In the lab, InSe (γ, R3m) shows a thermal conductivity of 1.74 W/(m K) (along c).
Task: estimate the r2SCAN+D3(BJ) result for ε-InSe (P-6m2) (remark: doubtful: two programs disagree under rev-vdW-DF2).
Answer: lattice thermal conductivity κ$_{L}$ along c at 300 K 1.302 W/m-K

Q: What does r²SCAN give for BeCdSSe (R3m) (remark: doubtful: two programs disagree under PBEsol)?
A: The lattice thermal conductivity κ$_{L}$ along c at 300 K is 4.760 W/m-K.

Q: What does r2SCAN+D3(BJ) give for trigonal boron monoselenide (P$\bar{3}$m1, no. 164) (remark: doubtful: two programs disagree under rev-vdW-DF2)?
A: The lattice thermal conductivity κ$_{L}$ along c at 300 K is 4.404 W/m-K.

Q: What does GGA-PBEsol give for tetragonal ordered BeCd$_{0.5}$Hg$_{0.5}$S$_{2}$ (I$\bar{4}$, no. 82) (remark: doubtful)?
A: The lattice thermal conductivity κ$_{L}$ along c at 300 K is 3.470 W/m-K.

Q: What does GGA-PBEsol give for rhombohedral AlBN$_{2}$ (R3m, no. 160) (at p = 15 GPa) (remark: doubtful)?
A: The lattice thermal conductivity κ$_{L}$ along c at 300 K is 59.93 W/m-K.

Q: What does r²SCAN give for GaAl3B2As6 (P3m1) (remark: doubtful)?
A: The lattice thermal conductivity κ$_{L}$ along c at 300 K is 17.05 W/m-K.

Task: estimate the r²SCAN result for trigonal AlIn$_{2}$SbAs$_{2}$ (P3m1, no. 156) (remark: doubtful: two programs disagree under PBEsol).
Answer: lattice thermal conductivity κ$_{L}$ along c at 300 K 8.850 W/m-K

Q: What does r²SCAN give for tetragonal Ga$_{2}$MgSiSb$_{4}$ (I$\bar{4}$2m, no. 121) (remark: doubtful: two programs disagree under PBEsol)?
A: The lattice thermal conductivity κ$_{L}$ along c at 300 K is 19.58 W/m-K.

Q: What does r2SCAN+rVV10 give for rhombohedral Si$_{2}$Br (R$\bar{3}$m, no. 166) (remark: doubtful: two programs disagree under rev-vdW-DF2)?
A: The lattice thermal conductivity κ$_{L}$ along c at 300 K is 1.145 W/m-K.

Q: What does r²SCAN give for InGa3P3As (P3m1) (remark: doubtful)?
A: The lattice thermal conductivity κ$_{L}$ along c at 300 K is 29.86 W/m-K.

Task: estimate the r²SCAN result for rhombohedral bismuth scandate (R3c, no. 161) (remark: doubtful).
Answer: lattice thermal conductivity κ$_{L}$ along c at 300 K 3.592 W/m-K

In the lab, SnS2 (P-3m1) shows a thermal conductivity of 3.45 W/(m K) (nanostructure, 16 nm, in the basal plane, 295 K, microfabricated thermoelectric measurement platform).
Q: What does r2SCAN+D3(BJ) give for 2H-tin disulfide (at p = 1.5 GPa) (remark: doubtful: two programs disagree under rev-vdW-DF2)?
A: The lattice thermal conductivity κ$_{L}$ along c at 300 K is 3.942 W/m-K.